DFT results

[HSE] C₄SiTa₂W [P3m1], (0001) plane strained biaxially by -1.6% (remark: without LO-TO splitting): maximum zone-center phonon frequency (no LO-TO splitting) = 767 cm⁻¹
[GAM] BaCaNi [P21/m], -2% uniaxial strain along [100] (remark: without LO-TO splitting): maximum zone-center phonon frequency (no LO-TO splitting) = 179 cm⁻¹
[MACE-MPA-0 (machine-learned potential)] CaRhSn [P4/nmm] (remark: without LO-TO splitting): maximum zone-center phonon frequency (no LO-TO splitting) = 174 cm⁻¹
[GGA-PBEsol] CuNa₂S₄Sb [I4̄2m] (remark: without LO-TO splitting): maximum zone-center phonon frequency (no LO-TO splitting) = 338 cm⁻¹
[HSE] AgI₆K₂La [P3̄m1] (remark: without LO-TO splitting): maximum zone-center phonon frequency (no LO-TO splitting) = 144 cm⁻¹
[r²SCAN] CoLuOP [P4/nmm], (001) plane strained biaxially by -0.75% (remark: without LO-TO splitting): maximum zone-center phonon frequency (no LO-TO splitting) = 584 cm⁻¹
[optPBE-vdW] TiWS2Te2 [P-6m2] (remark: without LO-TO splitting): maximum zone-center phonon frequency (no LO-TO splitting) = 352 cm⁻¹
[GGA-PBEsol] Sn3Te2Se [P-3m1] (remark: without LO-TO splitting): maximum zone-center phonon frequency (no LO-TO splitting) = 142 cm⁻¹
[PET-MAD-S 1.6 (machine-learned potential)] GeW [P4/nmm] (remark: without LO-TO splitting): maximum zone-center phonon frequency (no LO-TO splitting) = 229 cm⁻¹
[GGA-PBEsol] Be₂SSe [I4̄2d] (remark: without LO-TO splitting): maximum zone-center phonon frequency (no LO-TO splitting) = 637 cm⁻¹
[HSE] PbSnTe₄Zn₂ [C2/m] (remark: without LO-TO splitting): maximum zone-center phonon frequency (no LO-TO splitting) = 129 cm⁻¹
[HSEsol] CoMo [Pmma] (remark: without LO-TO splitting): maximum zone-center phonon frequency (no LO-TO splitting) = 272 cm⁻¹
[HSE] Al2S3 [C2/m] (remark: without LO-TO splitting): maximum zone-center phonon frequency (no LO-TO splitting) = 487 cm⁻¹
[r²SCAN] Cd₄Hg₂S₃Se₂Te [C2], pressure: 6 GPa (remark: without LO-TO splitting): maximum zone-center phonon frequency (no LO-TO splitting) = 314 cm⁻¹
[HSE06+D3] SSeSi [Ima2], (010) plane strained biaxially by -1% (remark: without LO-TO splitting): maximum zone-center phonon frequency (no LO-TO splitting) = 609 cm⁻¹
[r²SCAN] BaS₂ [Immm] (remark: without LO-TO splitting): maximum zone-center phonon frequency (no LO-TO splitting) = 487 cm⁻¹ [experiment: BaS2 (C2/c): highest zone-centre phonon = 474 cm⁻¹ (nanostructure, Raman)]
[GGA-PBEsol] As₂NiScSr [I4̄m2] (remark: without LO-TO splitting): maximum zone-center phonon frequency (no LO-TO splitting) = 311 cm⁻¹
[r²SCAN] MgCd3Hg2S6 [P3m1], -0.8% uniaxial strain along [11-20] (remark: without LO-TO splitting): maximum zone-center phonon frequency (no LO-TO splitting) = 366 cm⁻¹
[PET-OMat-S (machine-learned potential)] IrRhTaZn [I4̄m2], under uniaxial strain of +1.5% in the [001] direction, other dimensions fixed (remark: without LO-TO splitting): maximum zone-center phonon frequency (no LO-TO splitting) = 187 cm⁻¹
[r²SCAN] Cs2SF4Cl2 [I4/m] (remark: without LO-TO splitting): maximum zone-center phonon frequency (no LO-TO splitting) = 488 cm⁻¹
[HSE06+D3(BJ)] Br₆F₃Lu₂Y [C2/m], uniaxially strained by -1% along [001] (remark: without LO-TO splitting): maximum zone-center phonon frequency (no LO-TO splitting) = 524 cm⁻¹
[GGA-PBEsol] AsCuS₂Sc₂ [I4̄m2] (remark: without LO-TO splitting): maximum zone-center phonon frequency (no LO-TO splitting) = 354 cm⁻¹
[HSE] AlGeRu₂ [P4/mmm] (remark: without LO-TO splitting): maximum zone-center phonon frequency (no LO-TO splitting) = 360 cm⁻¹
[r²SCAN] MgNb2O5 [Cmcm], on the lattice of MgTi2O5 (remark: without LO-TO splitting): maximum zone-center phonon frequency (no LO-TO splitting) = 937 cm⁻¹